Measurements on AlN (P63mc) find a formation enthalpy of -76.47 kcal/mol (single crystal, 298.15 K, direct nitridation calorimetry). r²SCAN predicts that zinc-blende aluminum nitride has a ΔEf of -1.61 eV per atom.
r²SCAN predicts that TiW3 (Immm) has a modulus of elasticity in shear of 94 GPa and an elastic modulus of 252 GPa.
HSE06+D3 predicts that kesterite copper zinc silicon sulfide has a ΔEf of -0.70 eV per atom.
r²SCAN gives BaB2Se6 (Cmce) a κph,a (300 K, r2SCAN BTE) of 0.60 W/(m K), a b-axis lattice thermal conductivity at 300 K from the Boltzmann transport equation with r2SCAN of 0.69 W/(m K), a lattice thermal conductivity along the c axis at 300 K (BTE, r2SCAN) of 0.16 W/(m K), a thermal-conductivity-weighted median phonon mean free path at 300 K from r2SCAN BTE calculations of 2.6 nm, an average LTC at 300 K excluding isotope scattering, from r2SCAN Boltzmann transport calculations of 0.50 W/(m K) and a fractional four-phonon contribution to the inverse lifetime of heat-carrying phonons at 300 K from Boltzmann transport theory at the r2SCAN level of 25.0 %.
r²SCAN predicts that Nb5Bi (P42/mmc) has an ωp,mid/ωp,max (principal values) of 0.79, a total solar absorptance of a smooth, flat surface of 37 %, a visible light transmission (VLT) at 10 nm film thickness of 17 %, a negative of the ratio of the real to the imaginary part of the permittivity at 633 nm of 0.12, a reflectivity at 633 nm of 62 % and a reflectance difference between polarizations at 633 nm of 2 points.
r²SCAN gives the (102) surface of ZnGaAlTe4 (I-4) a surface energy σ of 0.42 J m-2.
r²SCAN predicts that BaMg3GeN4 (Cm) has a modulus of elasticity in shear of 75 GPa and an elastic modulus of 184 GPa.
In the lab, MgSiN2 (Pna21) shows a thermal conductivity of 21.9 W/(m K) (ceramic) and a thermal conductivity of 23 W/(m K) (polycrystal, 300 K). Boltzmann equation in PET-MAD, on a structure that the potential relaxed and DFT didn't predicts that orthorhombic MgSiN2 (Pna21) (temperature: 300, grain: 1000) has a relative coherence contribution to the lattice thermal conductivity at 300 K (BTE, machine-learned potential) of 0.66 %, a four-phonon scattering fraction for heat-carrying phonons at 300 K (BTE, MLIP) of 2.5 %, a phonon mean-free-path at a normalised accumulated thermal conductivity of 0.5 at 300 K (Peierls–Boltzmann equation, ML interatomic potential) of 187.9 nm, an a-axis lattice thermal conductivity at 300 K (BTE, machine-learned potential) of 47.38 W/(m K), a κ_lat along the b axis at 300 K from the phonon Boltzmann equation with a machine-learned potential of 51.23 W/(m K) and a c-axis κ_lat at 300 K from Boltzmann transport with a machine-learned force field of 51.76 W/(m K).
r2SCANh gives Sr6CaSn(BO3)6 (R-3) a calculated direct gap Eg^dir of 5.82 eV, a volumetric mass density of 4.30 g/cm3 and an energy relative to competing phases of -5 meV/atom.
r²SCAN gives WC-type ruthenium monoboride a net magnetization of 0.00 Bohr magnetons per atom.
HSE06, with r2SCAN's spin-orbit correction predicts that Sc3GaO6 (R-3) has a calculated photodiode band gap of 6.26 eV.
r2SCAN, for the best-conducting or the mean polarisation gives Bi2IrO6 (P42/mnm) a lowest plasmon energy ħω_p (highest-conductivity or averaged polarization) of 1.91 eV.
PBEsol gives Ga2Te2S (Cc) (temperature: 300) a κ_lat,c (300 K, BTE, PBEsol) of 4.01 W/(m K).
r²SCAN gives BaPb3 (R-3m) an incompressibility of 32 GPa.
r²SCAN gives Y3NiGe3 (C2/m) a calculated E_gap of 0.00 eV.
r²SCAN gives TlHgO (C2/m) a Debye average elastic wave velocity (vm) of 1.01 km s⁻¹, a longitudinal sound velocity along the fastest direction of 3.40 km s⁻¹, a speed of the slowest acoustic mode in its slowest direction of 0.63 km s⁻¹, a polycrystalline acoustic impedance of 18.0 MRayl and a minimum lattice thermal conductivity at 300 K (Cahill model) of 0.25 W/(m K).